Calculated properties

compound & symmetry & case & functional & remark & result & expt. \\
\hline
In$_{2}$GaAlO$_{6}$ & R3 & - & PBE+D3 & without LO-TO splitting & ω$_{max}$(Γ) 641 cm⁻¹ & - \\
Si3Sb4 & P63/m & +3% uniaxial strain along [1-100] & PBEsol & - & average volume per atom 31.8 Å^3/atom & - \\
Ti2V2S7Se & Pm & - & PBE+D3(BJ) & - & ΔH$_{f}$ -1.07 eV atom⁻¹ & - \\
ordered Mg$_{0.5}$Zn$_{0.5}$O & Fmm2 & - & vdW-DF-cx & - & ΔH$_{f}$ -2.15 eV atom⁻¹ & - \\
CoCu & C2/m & - & PBE & - & average volume per atom 11.5 Å^3/atom & - \\
Sr$_{2}$Pd$_{2}$In & C2/c & - & r2SCAN+rVV10 & - & average volume per atom 25.2 Å^3/atom & volume = 25.54 Å³/atom (diffraction) \\
TaRuCo2 & P4/mmm & - & LDA & - & lowest zone-center optical phonon frequency (negative if imaginary) 142.8 cm⁻¹ & - \\
KNbO$_{3}$ & C2/m & - & PBE & - & total-energy difference E − E_R3m 71.71 meV atom⁻¹ & - \\
ordered AlP$_{0.25}$As$_{0.75}$ & Pmm2 & (001) biaxial strain, ε = +2% & PBE & - & average volume per atom 23.3 Å^3/atom & - \\
WSTe & P$\bar{6}$m2 & at a pressure of 1.5 GPa & PBE0 & doubtful: the step to a band edge, which was taken from another method's bands, may not hold here & theoretical band gap E$_{g}$ 1.03 eV & - \\
ilmenite-type ZnSiO3 & R-3 & - & RPBE & - & theoretical lowest direct bandgap 4.215 eV & - \\
rock-salt MoC & - & - & r2SCAN & - & average volume per atom 10.4 Å^3/atom & - \\
Al2AsP & P-4m2 & -1% uniaxial strain along [110] & PBE & - & lowest zone-center optical phonon frequency (negative if imaginary) 119.9 cm⁻¹; mean electronic dielectric constant ε$_{∞}$ 8.789 & - \\
WReS$_{4}$ & P$\bar{6}$m2 & at a pressure of 4.5 GPa & r2SCAN+rVV10 & - & N(E) within ~0.2 eV of E$_{F}$ 0.413 states/eV per atom; spin polarization near the Fermi level 31.96 %; maximum spin magnetic moment on a single atom 0.580 μB & - \\
MgGeN$_{2}$ & P3m1 & - & PBEsol & doubtful: the gap is so narrow that the bands may be inverted & hole conductivity effective mass (directional harmonic mean) 0.329 m₀ & - \\
EuTe & Fm$\bar{3}$m & [111] axis strained uniaxially by +2% & PBEsol & - & average volume per atom 32.6 Å^3/atom & unstrained EuTe (Fm-3m): volume = 35.68 Å³/atom (diffraction) \\